Computed values

Task: estimate the r2SCAN result for Tl2Mg4Cd2Te7 (I-4m2).
Answer: energy of formation -0.77 eV per atom

Q: What does PBEsol give for rhombohedral LiSr3NbO6 (R-3c)?
A: The energy of formation is -2.84 eV per atom.

Task: estimate the r2SCAN+U+rVV10 result for monoclinic Cu2Ge3O8 (C2/m).
Answer: energy of formation -1.53 eV per atom

Q: What does r2SCAN give for Bi4Nb10WTcO36 (P-1)?
A: The energy of formation is -2.49 eV per atom.

Task: estimate the r2SCAN+U result for NiH4As2O8 (P2/c).
Answer: energy of formation -1.25 eV per atom

Task: estimate the HSEsol result for monoclinic CuMgBeAlS4 (Pc).
Answer: energy of formation -1.18 eV per atom

Task: estimate the HSE06 result for cubic Pd16Se7 (I-43m).
Answer: energy of formation -0.34 eV per atom

Task: estimate the r2SCAN+rVV10 result for orthorhombic ZnSb2O4 (Pbcn).
Answer: energy of formation -1.47 eV per atom

Q: What does r2SCAN give for orthorhombic YCuZn (Pnma)?
A: The energy of formation is -0.35 eV per atom.

Q: What does r2SCAN+U give for orthorhombic Mn15O16 (Immm)?
A: The energy of formation is -1.97 eV per atom.

Q: What does r2SCAN give for Ag2MgGeO4 (I-4)?
A: The energy of formation is -1.48 eV per atom.

Task: estimate the HSE06+D3 result for luzonite-type InGa3As4.
Answer: energy of formation -0.37 eV per atom

Task: estimate the r2SCAN result for Al2Ge2O7 (P21/c).
Answer: energy of formation -2.43 eV per atom

Q: What does r2SCAN give for tetragonal Ba7B30 (P4/mmm)?
A: The energy of formation is -0.44 eV per atom.

Q: What does r2SCAN give for A15 Mo3Si (Pm-3n)?
A: The energy of formation is -0.33 eV per atom.
Measurements on it find a formation enthalpy of -125.2 kJ/mol (298 K, combustion calorimetry).

Q: What does r2SCAN+rVV10 give for SrCu2GeSe4 (I222)?
A: The energy of formation is -0.76 eV per atom.